Simulation summary

According to SevenNet-l3i5 (machine-learned potential), monoclinic OsKRbO2F4 (space group Cm, monoclinic) (at 12 GPa) has an atomic volume of 13 Å³ per atom.
As measured, LaB6 (Pm-3m) has a volume of 10.26 Å³/atom (diffraction). At the r2SCAN level, cubic LaB6 (lanthanum hexaboride) (space group Pm-3m, cubic) shows an atomic volume of 10 Å³ per atom.
Measurements on unstrained TaCo2 (Fd-3m) find a volume of 12.59 Å³/atom (diffraction). According to PBEsol, cubic TaCo2 intermetallic (space group Fd-3m, cubic) (+0.75% biaxial strain in the (001) plane) has an atomic volume of 12 Å³ per atom.
In experiments on U3O8 (Cmcm), the volume is 15.27 Å³/atom (diffraction). According to r2SCAN, β-triuranium octoxide has an atomic volume of 15 Å³ per atom.
According to PBEsol, Ni7Si (space group Fm-3m) (-2.4% uniaxial strain along [111]) has an atomic volume of 10 Å³ per atom.
According to SCAN+rVV10, Hf2CN4 (space group P-3m1) (+1% biaxial strain in the (0001) plane) has an atomic volume of 12 Å³ per atom.
According to MACE-MPA-0 (machine-learned potential), Ni2Pd (space group P2/m) has an atomic volume of 13 Å³ per atom.
At the PBEsol level, tetragonal TaMoCo4Al2 intermetallic (space group P4/mmm, tetragonal) (-0.75% biaxial strain in the (001) plane) shows an atomic volume of 12 Å³ per atom.
According to MACE-MPA-0 (machine-learned potential), tetragonal Pt4CuAl5 intermetallic (space group P4/mmm, tetragonal) has an atomic volume of 14 Å³ per atom.
In experiments on Pd3Sn (Pm-3m), the volume is 15.71 Å³/atom (diffraction). According to r2SCAN, cubic Pd3Sn intermetallic (space group Fm-3m, cubic) has an atomic volume of 16 Å³ per atom.
According to SevenNet-l3i5 (machine-learned potential), monoclinic HgGeTe (space group C2/m, monoclinic) (at 1.5 GPa) (remark: doubtful: it relaxed to a cell whose proportions differ from the given one's by over 8%) has an atomic volume of 30 Å³ per atom.
At the PBEsol level, orthorhombic lanthanum platinum oxide La4PtO8 (space group Cmmm, orthorhombic) (at 1.5 GPa) shows an atomic volume of 14 Å³ per atom.